First-principles data

Y3N (P-3m1) / DFT-r2SCAN (remark: the magnetic order is undecided) / max. atomic moment: 0.42 μ_B / net magnetization: 0.00 T / unsigned degree of spin polarisation at E_F: 0.00 % / magnetic energy difference ΔE = E_other − E_FM (lowest-energy other order): -2 meV per magnetic atom
Cu2GaBS4 (I-42m), (110) surface / r2SCAN+rVV10 (remark: may be polar) / surface energy γ: 0.75 J/m2
LaBiSbO6 (P2/c) / r2SCAN+rVV10 / average volume per atom: 15.1 A^3/atom
Li2FeF4 (Cmcm) / r2SCAN+U / max. atomic moment: 3.50 μ_B / net magnetization: 0.00 T / magnetic energy difference ΔE = E_other − E_FM (lowest-energy other order): -1 meV per magnetic atom
MnFe2IrO6 (Pna2_1) / r2SCAN+U / max. atomic moment: 3.79 μ_B / net magnetization: 0.00 T / magnetic energy difference ΔE = E_other − E_FM (lowest-energy other order): -142 meV per magnetic atom
Co2TiSi (P6_3/mmc) / DFT-r2SCAN / shear elastic modulus: 105 GPa / Young's modulus E: 264 GPa
ScIrO4 (P2_1/c) / DFT-r2SCAN / K_0: 193 GPa
C5N4 (R3c) / DFT-HSE06 / calculated bandgap: 7.36 eV
BiSb2Se5 (P2_1/m) / r2SCAN+rVV10 / average volume per atom: 28.0 A^3/atom
AuGaGeO5 (P-1) / DFT-r2SCAN / magnetization M: 0.00 Bohr magnetons per atom
ordered FeSn0.5Ge0.5 (P6/mmm) / DFT-r2SCAN / average volume per atom: 16.4 A^3/atom
As5F3 (P-3) / r2SCAN+rVV10 / average volume per atom: 23.6 A^3/atom
CaFeCuAs2 (P3m1) / DFT-r2SCAN / energy gain of noncollinear order over the lowest collinear state: 26.9 meV per magnetic atom / stabilisation energy of non-collinear magnetic order at fixed crystal structure: 34.5 meV per magnetic atom / stabilisation energy of non-coplanar magnetic order with respect to the lowest-energy planar or collinear order: 0.0 meV per magnetic atom / energy gain ΔE of the lowest spin order identified, collinear or noncollinear, vs. the candidate's own order: 26.9 meV per magnetic atom / angle between the nearest non-collinear spins: 120 ° / m_net per magnetic atom (spins free to rotate): 0.00 μ_B
Er2RhSi2 (C2/m) / DFT-r2SCAN (remark: 4f moments left out) / magnetization M: 0.00 Bohr magnetons per atom
LaCuSiTe4 (P2/c) / r2SCAN+rVV10 / formation energy from the elements: -0.64 eV/atom
ordered CuTe0.2S0.8 (P1) / DFT-r2SCAN / average volume per atom: 18.3 A^3/atom
NaMo3Se3 (P63/m) / r2SCAN+rVV10 / magnetization M: 0.00 Bohr magnetons per atom
Na3Si3N5 (P2_1) / DFT-HSE06 / formation energy from the elements: -0.87 eV/atom
iron aluminate (I4_1/amd) / r2SCAN+U+rVV10 / average volume per atom: 9.6 A^3/atom [experiment: FeAl2O4 (Fd-3m): volume 9.69 Å³/atom (diffraction)]
CuNiF8 (Imm2) / DFT-r2SCAN / ρ: 4.17 g/cm³ / decomposition energy (negative if stable): 87 meV/atom / cohesive energy: 2.93 eV/atom
SnGeS3 (C2/m) / rev-vdW-DF2 / ρ: 3.40 g/cm³ / decomposition energy (negative if stable): 71 meV/atom [experiment: SnGeS3 (monoclinic, P21/c): density 3.879 g/cm³ (calculated from X-ray cell)]
Ti5Fe2AlC5 (P4/mmm) / DFT-r2SCAN / max. atomic moment: 2.18 μ_B / net magnetization: 0.00 T / unsigned degree of spin polarisation at E_F: 0.00 % / magnetic energy difference ΔE = E_other − E_FM (lowest-energy other order): -16 meV per magnetic atom
ZnTa2O5 (Cmcm) / DFT-r2SCAN / ρ: 8.37 g/cm³ / decomposition energy (negative if stable): 290 meV/atom / cohesive energy: 6.36 eV/atom
Cr2PoTe2 (C2/c) / DFT-r2SCAN / ρ: 7.11 g/cm³ / decomposition energy (negative if stable): 3 meV/atom / DOS at the Fermi level: 0.26 per eV per atom